Simulation summary

half-Heusler MgPtSb (F-43m, #216) was studied in sX-LDA, where its theoretical electronic band gap equals 0.00 eV. MgCd2SeSTe (Cm) (+3% biaxial strain in the (001) plane, other dimensions held) was studied in GGA-PBEsol, where its elastic strain energy equals 16.01 meV/atom and its mean in-plane stress (negative in compression) equals 2.847 GPa. Within mBEEF, InSb3Se2Te4 (R3m) (remark: doubtful: it includes the strain energy of another functional's geometry) is found to have a ΔEf of -0.19 eV/atom. TaMoCoPt (Pmmm, #47) was studied in SCAN+rVV10, where its average DOS within approximately ±0.2 eV of the Fermi level equals 0.455 states/eV per atom and its average Fermi velocity equals 6.104 10⁵ m/s. ordered GaP0.75Sb0.25 (Amm2, #38) was studied in GGA-PBEsol (remark: without LO-TO splitting), where its maximum zone-center phonon frequency (no LO-TO splitting) equals 356 cm⁻¹. Within GGA-PBEsol, Co6Zn3Si2Ge (Cmmm, #65) (remark: doubtful: it relaxed to a cell whose proportions differ from the given one's by over 8%) is found to have a polycrystalline longitudinal sound velocity of 5.880 km s⁻¹, a vt (polycrystal) of 2.869 km s⁻¹ and a Debye temperature (elastic) of 431.5 K. TiV5Sb2 (P-4m2, #115) was studied in GGA-PBEsol (remark: doubtful), where its electrical resistivity at 300 K equals 138.0 uOhm cm. CdYSn2 (P4/mmm) was studied in GGA-PBEsol (remark: without LO-TO splitting), where its maximum zone-center phonon frequency (no LO-TO splitting) equals 174 cm⁻¹. MgZrNi2 (P4/mmm, #123) was studied in r2SCAN meta-GGA, where its volume per atom equals 15.5 Å^3/atom. Within r²SCAN+rVV10, HfZrPtS6 (Cm, #8) is found to have a mass per unit volume of 5.672 g/cm3, a mean nearest-neighbor separation of 2.465 Å, a lattice parameter a of 13.44 Å, a cell length b of 3.613 Å, a cell parameter along the c axis of 8.252 Å and an angle β between the conventional lattice vectors a and c of 106.2 degrees. MnPd5 (P-62m, #189) was studied in GGA-PBEsol (remark: not the ground state), where its volume per atom equals 14.5 Å^3/atom. TiO2-II was studied in revM06, where its theoretical electronic band gap equals 6.31 eV. In experiments on TiO2 (Pbcn), the band gap is 3.18 eV (powder, nanostructure, valence-loss EELS and UV-VIS diffuse reflectance).